Calculated properties

Experiment gives In (I4/mmm) a volume of 26.02 Å³/atom (diffraction). r²SCAN+rVV10 gives cubic indium in Im-3m, cubic an average volume per atom of 26 Å3/atom.